## Hf<sub>4</sub>CS (space group R3m)
r²SCAN results
theoretical E<sub>g</sub>: 0.00 eV

## LaPt<sub>3</sub>B (space group Pm-3m)
r2SCAN+rVV10 results
theoretical E<sub>g</sub>: 0.00 eV

## RbPaO<sub>3</sub> (space group R-3)
r²SCAN results
theoretical E<sub>g</sub>: 3.94 eV

## LaSF (space group P4/nmm)
DD-r2SCANH with spin-orbit coupling results
theoretical E<sub>g</sub>: 2.95 eV
experiment: optical gap 2.8 eV (at an unstated temperature)